DFT results

Sn3SSe5, 2D sheet by r2SCAN -> calculated band gap 1.15 eV
MgSiNSb (space group No. 156), ε_[0001] = -1%, uniaxial by HSE06 -> calculated band gap 0.91 eV
nitratine (NaNO3) (space group R-3c), +1.5% biaxial strain in the (11-20) plane by rSCAN -> calculated band gap 3.47 eV
In4AlSb5 (space group Imm2), +2.25% shear strain between [100] and [001] by PBE (remark: doubtful: the gap is so narrow that the bands may be crossed or inverted) -> calculated band gap 0.04 eV
GaSe (space group C2/m) by r2SCAN+D3(BJ) -> calculated band gap 1.06 eV [measured: GaSe (phase not stated): band gap = 2.0 eV]
PtRhCu2 (space group No. 160) by PBE -> calculated band gap 0.00 eV
luzonite-type Ga3InN4 by LDA -> calculated band gap 1.12 eV [measured: Ga3InN4 (alloy, P63mc): band gap = 2.55 eV (film, 105 nm, 295 K, optical transmission)]
Cu3NbSe3S (space group No. 160) by HSE06 -> calculated band gap 2.20 eV